r2SCAN+D3(BJ) run on monoclinic S4 Ta1 W1 (Pm, no. 6) finished: volume = 18.5 Å³ per atom
MACE-MPA-0 (machine-learned potential) run on tetragonal Cr2 N2 Nb1 W1 (P4/nmm, no. 129) finished: volume = 11.0 Å³ per atom
PBE run on Si2GeO6 (C2) finished: volume = 13.6 Å³ per atom
PBEsol run on monoclinic Si4 Ta1 W1 (C2/m, no. 12) finished: volume = 13.9 Å³ per atom
PBEsol run on trigonal B1 Ga1 N2 (P3m1, no. 156) finished: volume = 8.6 Å³ per atom
LDA run on triclinic Al3 Ga2 N6 Sc1 (P1, no. 1) finished: volume = 11.1 Å³ per atom
GFN1-xTB (tight binding) run on zinc-blende indium phosphide (F-43m, no. 216) finished: volume = 26.7 Å³ per atom; vs observed: volume 25.27 Å³/atom (diffraction)
PBEsol run on LaYSc2O6 (Pmn21) finished: volume = 12.6 Å³ per atom
GFN1-xTB (tight binding) run on monoclinic ordered In0.5Al0.5P (Cm, no. 8) finished: volume = 23.8 Å³ per atom
PBEsol run on rhombohedral ordered AlP0.5As0.5 (R3m, no. 160) finished: volume = 21.6 Å³ per atom
PET-OMAD-S (machine-learned potential) run on cubic Mg1 S8 Sc4 Zn1 (F-43m, no. 216) finished: volume = 20.6 Å³ per atom
r2SCAN+D3(BJ) run on W3MoSe5STe2 (Pm) finished: volume = 21.5 Å³ per atom
PBEsol run on B2 RuTi (Pm-3m) finished: volume = 14.1 Å³ per atom; vs observed: volume 14.47 Å³/atom (diffraction)
PBE+D3(BJ) run on monoclinic Bi2 S1 Sb2 Se3 Te2 (Pm, no. 6) finished: volume = 28.5 Å³ per atom
SevenNet-l3i5 (machine-learned potential) run on orthorhombic C1 Cr1 S1 (Pmn21, no. 31) (remark: doubtful: it relaxed to a cell whose proportions differ from the given one's by over 8%) finished: volume = 11.2 Å³ per atom
PBE run on tetragonal Hf2 N3 Ti1 (I4/mmm, no. 139) finished: volume = 11.1 Å³ per atom
PBEsol run on trigonal As2 Ga1 In2 Sb1 (P3m1, no. 156) finished: volume = 28.3 Å³ per atom
LDA run on Ta3B2Si (C2/m) finished: volume = 13.2 Å³ per atom
PBE run on rhombohedral C1 N1 V1 W1 (R3m, no. 160) finished: volume = 9.9 Å³ per atom
PBEsol run on tetragonal Hf1 K2 Li2 N4 Ti1 (I-42m, no. 121) finished: volume = 16.0 Å³ per atom
PBEsol run on rhombohedral Al1 As5 Ga2 In2 (R3m, no. 160) finished: volume = 24.9 Å³ per atom
PBE run on orthorhombic Si1 V1 (Amm2, no. 38) finished: volume = 13.2 Å³ per atom
PET-OMat-S+D3(BJ) (machine-learned potential) run on tetragonal H1 I1 Na1 Rb1 (P4mm, no. 99) finished: volume = 32.9 Å³ per atom
SevenNet-0 (machine-learned potential) run on ZrHfO4 (P-4m2) finished: volume = 11.5 Å³ per atom
r2SCAN run on cubic indium antimonide (Pa-3, no. 205) finished: volume = 32.1 Å³ per atom; vs observed: InSb (F-43m): volume 33.98 Å³/atom (diffraction)
PET-MAD-S 1.6+D3(BJ) (machine-learned potential) run on rhombohedral Al1 As3 Ga3 P1 (R3m, no. 160) finished: volume = 21.8 Å³ per atom
r2SCAN run on monoclinic Ti1 W3 (C2/m, no. 12) finished: volume = 15.9 Å³ per atom
r2SCAN run on monoclinic ordered ZnSe0.5S0.5 (P2, no. 3) finished: volume = 19.1 Å³ per atom
Tersoff (force field) run on α-quartz silica finished: volume = 13.7 Å³ per atom; vs observed: volume 12.55 Å³/atom (diffraction)
PET-OMAD-S (machine-learned potential) run on HgZn2Se3 (Imm2) finished: volume = 24.3 Å³ per atom
PBE+U run on HfGeO4 (P2/c) finished: volume = 12.6 Å³ per atom; vs observed: HfGeO4 (I41/a): volume 10.34 Å³/atom (diffraction)
PBE run on rock-salt MnO (Fm-3m) (remark: not the ground state) finished: volume = 11.0 Å³ per atom; vs observed: volume 10.97 Å³/atom (diffraction)